Q: What does PET-MAD-S 1.6 (machine-learned potential) give for Ti4InAlC2 in P-6m2 (remark: without LO-TO splitting)?
A: The ω_max(Γ) is 621 cm-1.

Q: What does DFT-HSE06 give for MnCoRuSn in Pmmm (remark: doubtful; without LO-TO splitting)?
A: The ω_max(Γ) is 248 cm-1.

Task: estimate the PET-OMat-S (machine-learned potential) result for SrAu2P in I-4m2 (remark: without LO-TO splitting).
Answer: ω_max(Γ) 302 cm-1

Task: estimate the PET-MAD-S 1.6 (machine-learned potential) result for NaZnSb in P63/mmc (remark: without LO-TO splitting).
Answer: ω_max(Γ) 221 cm-1

Task: estimate the DFT-r2SCAN result for Ni2AuAg in Fm-3m (on the lattice of Ni2AuSn) (remark: without LO-TO splitting).
Answer: ω_max(Γ) 192 cm-1

Q: What does DFT-HSE06 give for tetragonal perovskite KNbO3 (-1% uniaxial strain along [001]) (remark: without LO-TO splitting)?
A: The ω_max(Γ) is 641 cm-1.
As measured, unstrained KNbO3 (orthorhombic perovskite, Amm2) has a highest zone-centre phonon of 600 cm⁻¹ (ceramic, 300 K, Raman).

Task: estimate the Stillinger-Weber (force field) result for Cd4S2SeTe in I-4 (remark: without LO-TO splitting).
Answer: ω_max(Γ) 361 cm-1

Q: What does DFT-PBEsol give for TiRu2Ge in Fm-3m (remark: without LO-TO splitting)?
A: The ω_max(Γ) is 247 cm-1.

Task: estimate the DFT-r2SCAN result for ordered Sn0.3Ge0.3Si0.4 in R3m (remark: without LO-TO splitting).
Answer: ω_max(Γ) 418 cm-1

Q: What does PET-OMAD-S (machine-learned potential) give for Hg8Se3Te5 in P3m1 (remark: without LO-TO splitting)?
A: The ω_max(Γ) is 163 cm-1.

Q: What does DFT-HSE06 give for ordered Ga0.5Al0.5P in R3m (remark: without LO-TO splitting)?
A: The ω_max(Γ) is 460 cm-1.

Task: estimate the SevenNet-l3i5 (machine-learned potential) result for Pd6In3Tl2Ga in Cmmm (remark: without LO-TO splitting).
Answer: ω_max(Γ) 191 cm-1

Q: What does DFT-r2SCAN give for CdP2 in Pna21 (remark: without LO-TO splitting)?
A: The ω_max(Γ) is 464 cm-1.
Experiment gives CdP2 (P43212) a highest zone-centre phonon of 465.7 cm⁻¹ (single crystal, infrared reflectance).

Q: What does DFT-PBEsol give for monoclinic Nb6C5 (remark: without LO-TO splitting)?
A: The ω_max(Γ) is 708 cm-1.

Q: What does MACE-MPA-0 (machine-learned potential) give for Al2In2PAsSb2 in Cm (-0.5% uniaxial strain along [100]) (remark: without LO-TO splitting)?
A: The ω_max(Γ) is 337 cm-1.

Q: What does DFT-HSE06 give for Ag4Si in Im-3m (remark: without LO-TO splitting)?
A: The ω_max(Γ) is 303 cm-1.

Task: estimate the DFT-r2SCAN result for Ta5Nb in P4/mmm (remark: without LO-TO splitting).
Answer: ω_max(Γ) 191 cm-1

Q: What does DFT-PBEsol give for CaGa3Al4 in P4/mmm (remark: without LO-TO splitting)?
A: The ω_max(Γ) is 305 cm-1.

Q: What does DFT-PBEsol give for B19 TiPt (+3% uniaxial strain along [001]) (remark: without LO-TO splitting)?
A: The ω_max(Γ) is 259 cm-1.

Q: What does SevenNet-l3i5 (machine-learned potential) give for Lu2OSeF2 in R-3m (remark: without LO-TO splitting)?
A: The ω_max(Γ) is 493 cm-1.

Q: What does DFT-HSE06 give for dhcp Pd (remark: without LO-TO splitting)?
A: The ω_max(Γ) is 216 cm-1.

Task: estimate the SOGGA11 result for LT-TiPtGe (+2% uniaxial strain along [001], other dimensions held) (remark: without LO-TO splitting).
Answer: ω_max(Γ) 241 cm-1

Task: estimate the DFT-HSE06 result for BaCu2Sb2 in P4/nmm (remark: without LO-TO splitting).
Answer: ω_max(Γ) 167 cm-1

Q: What does DFT-r2SCAN give for Pb3SiGe4 in Amm2 (remark: without LO-TO splitting)?
A: The ω_max(Γ) is 308 cm-1.